Computed values

## Ga4Al3N7 (space group Cm), zinc replacing gallium (site 4 of 4), sublattice concentration 1/8
HSE results
computed largest spacing between adjacent energy levels near the Fermi level: 3.566 eV
computed energy gap between occupied and unoccupied states: 0.000 eV

## Rb2PdI2Br4 (space group I4/mmm), tellurium replacing bromine, sublattice concentration 1/16
HSE results
computed largest spacing between adjacent energy levels near the Fermi level: 0.777 eV
computed energy gap between occupied and unoccupied states: 0.000 eV

## SnSe5 (space group C2/m), silicon replacing tin, sublattice concentration 1/6
HSE06+D3(BJ) results
computed largest spacing between adjacent energy levels near the Fermi level: 0.799 eV
computed energy gap between occupied and unoccupied states: 0.799 eV

## germanium (Ge)
r2SCAN0 results
computed largest spacing between adjacent energy levels near the Fermi level: 1.889 eV
computed energy gap between occupied and unoccupied states: 1.889 eV

## MgScCrS4 (space group Imma), hafnium replacing scandium, sublattice concentration 1/4
HISS results
remark: doubtful: the moment doesn't fit the electron count, so bands are partly filled on this k-mesh
computed largest spacing between adjacent energy levels near the Fermi level: 2.579 eV
computed energy gap between occupied and unoccupied states: 0.000 eV
total magnetization of the cell: 12.5 Bohr magnetons
largest atomic spin magnetic moment: 3.169 Bohr magnetons

## orthorhombic copper metagermanate (space group Pmma), iron replacing germanium, sublattice concentration 1/6
HSE results
remark: not the ground state; doubtful
computed largest spacing between adjacent energy levels near the Fermi level: 2.594 eV
total magnetization of the cell: 4 Bohr magnetons
largest atomic spin magnetic moment: 4.082 Bohr magnetons
expt.: undoped CuGeO3 (orthorhombic chain germanate, Pmma): band gap 3.5 eV (optical absorption)

## CdI2-type silicon(IV) sulfide, vanadium replacing silicon, sublattice concentration 1/9
optPBE-vdW results
remark: doubtful
computed largest spacing between adjacent energy levels near the Fermi level: 0.321 eV

## Sr2Cu2SSeF2 (space group P4mm), neutral antisite copper on the selenium sublattice, supercell of 32 atoms
WC results
remark: doubtful
computed largest spacing between adjacent energy levels near the Fermi level: 1.040 eV

## Li4CuCl5 (space group R3m), Pd substituting for Li (site 3 of 4), 1 in 16
BEEF-vdW results
computed largest spacing between adjacent energy levels near the Fermi level: 1.797 eV
computed energy gap between occupied and unoccupied states: 0.203 eV

## SiBi4Te7 (space group P-3m1)
TASK results
computed largest spacing between adjacent energy levels near the Fermi level: 0.952 eV
computed energy gap between occupied and unoccupied states: 0.952 eV

## RbKSb2S4 (space group C2), neutral S interstitial, 32-atom cell
B3LYP results
computed largest spacing between adjacent energy levels near the Fermi level: 2.347 eV
computed energy gap between occupied and unoccupied states: 2.347 eV

## KH4MnO2Cl3 (space group P-1), sulfur replacing oxygen (site 2 of 2), sublattice concentration 1/8
HSE results
computed largest spacing between adjacent energy levels near the Fermi level: 4.864 eV
computed energy gap between occupied and unoccupied states: 4.864 eV
total magnetization of the cell: 20 Bohr magnetons
largest atomic spin magnetic moment: 4.435 Bohr magnetons

## SrScAgSSe2 (space group Cmcm)
LDA results
computed largest spacing between adjacent energy levels near the Fermi level: 0.913 eV
computed energy gap between occupied and unoccupied states: 0.913 eV

## double perovskite MgLa2GeO6, aluminum replacing germanium, sublattice concentration 1/4
GGA-PBEsol results
computed largest spacing between adjacent energy levels near the Fermi level: 4.351 eV
computed energy gap between occupied and unoccupied states: 0.000 eV

## ordered ZnS0.75Se0.25 (space group Pmc21)
r2SCAN+D3(BJ) results
computed largest spacing between adjacent energy levels near the Fermi level: 2.359 eV
computed energy gap between occupied and unoccupied states: 2.359 eV

## CdSiP2 (space group I-42d), Bi substituting for Cd, 1 in 10
TASK results
computed largest spacing between adjacent energy levels near the Fermi level: 0.755 eV
computed energy gap between occupied and unoccupied states: 0.103 eV
expt.: undoped CdSiP2 (I-42d): band gap 2.2 eV

## ilmenite-type zinc tin trioxide, calcium replacing zinc, sublattice concentration 1/8
rev-vdW-DF2 results
computed largest spacing between adjacent energy levels near the Fermi level: 1.784 eV
computed energy gap between occupied and unoccupied states: 1.784 eV
expt.: undoped ZnSnO3 (R-3): band gap 3.7 eV (powder, optical absorption)

## beta-CuCNS (space group P63mc), iodine replacing sulfur, sublattice concentration 1/8
GW (G0W0@r2SCAN) results
computed largest spacing between adjacent energy levels near the Fermi level: 1.831 eV
computed energy gap between occupied and unoccupied states: 1.301 eV
expt.: undoped CuCNS (P63mc): band gap 3.6 eV

## Mg4Ag8Ga4OF27 (space group Pm)
HSE results
computed largest spacing between adjacent energy levels near the Fermi level: 1.769 eV
computed energy gap between occupied and unoccupied states: 1.592 eV
largest atomic spin magnetic moment: 0.454 Bohr magnetons

## Mg3Y2Si3N8 (space group Pm), neutral hydrogen interstitial, supercell of 32 atoms
r2SCAN+rVV10 results
computed largest spacing between adjacent energy levels near the Fermi level: 2.044 eV
computed energy gap between occupied and unoccupied states: 0.000 eV

## coesite (SiO2) (space group C2/c)
MS-B86bl results
computed largest spacing between adjacent energy levels near the Fermi level: 6.416 eV
computed energy gap between occupied and unoccupied states: 6.416 eV
expt.: SiO2 (amorphous, fused silica): band gap 8.9 eV

## Ga2BAs2Sb (space group Cm), zinc replacing boron, sublattice concentration 1/5
GGA-PBEsol results
computed largest spacing between adjacent energy levels near the Fermi level: 0.646 eV
computed energy gap between occupied and unoccupied states: 0.000 eV

## SrI2-type europium diiodide
r²SCAN results
computed largest spacing between adjacent energy levels near the Fermi level: 1.217 eV
computed energy gap between occupied and unoccupied states: 1.217 eV

## 2H-ScCuO2, vanadium replacing scandium, sublattice concentration 1/8
HSE results
remark: doubtful
computed largest spacing between adjacent energy levels near the Fermi level: 2.835 eV
expt.: undoped ScCuO2 (phase not stated): optical gap 3.3 eV

## Ca3STe2 (space group P63/mmc)
r²SCAN results
computed largest spacing between adjacent energy levels near the Fermi level: 1.984 eV
computed energy gap between occupied and unoccupied states: 1.984 eV

## ε-FeSi (space group P213)
HSEsol results
computed largest spacing between adjacent energy levels near the Fermi level: 1.402 eV
computed energy gap between occupied and unoccupied states: 1.402 eV
expt.: band gap 0.07 eV (cubic B20, single crystal, infrared reflectivity)

## Ba2UCu2Se5 (space group C2/m)
HSE results
remark: doubtful
computed largest spacing between adjacent energy levels near the Fermi level: 1.301 eV

## MgBi2O6 (space group P42/mnm), cobalt replacing magnesium, sublattice concentration 1/4
HSE results
remark: doubtful: the moment doesn't fit the electron count, so bands are partly filled on this k-mesh
computed largest spacing between adjacent energy levels near the Fermi level: 0.617 eV
computed energy gap between occupied and unoccupied states: 0.000 eV
total magnetization of the cell: 3.25 Bohr magnetons
largest atomic spin magnetic moment: 2.868 Bohr magnetons
expt.: undoped MgBi2O6 (trirutile, P42/mnm): band gap 1.66 eV (powder, UV-Vis diffuse reflectance)

## rock-salt lead(II) selenide, platinum replacing lead, 3.7% Pt doping
HSE results
computed largest spacing between adjacent energy levels near the Fermi level: 1.000 eV
computed energy gap between occupied and unoccupied states: 1.000 eV
total magnetization of the cell: 2 Bohr magnetons
largest atomic spin magnetic moment: 0.962 Bohr magnetons
expt.: undoped PbSe (Fm-3m): band gap 0.28 eV (300 K, direct)

## NbSi15N16O8 (space group P1)
HSE results
computed largest spacing between adjacent energy levels near the Fermi level: 2.671 eV
computed energy gap between occupied and unoccupied states: 2.121 eV
largest atomic spin magnetic moment: 0.482 Bohr magnetons

## MgSnZn2O4 (space group Cm), neutral zinc vacancy (site 1 of 2), supercell of 32 atoms
r2SCAN+D3(BJ) results
computed largest spacing between adjacent energy levels near the Fermi level: 0.826 eV
computed energy gap between occupied and unoccupied states: 0.826 eV

## Rb3LuF6 (space group C2/m)
HISS results
computed largest spacing between adjacent energy levels near the Fermi level: 8.923 eV
computed energy gap between occupied and unoccupied states: 8.923 eV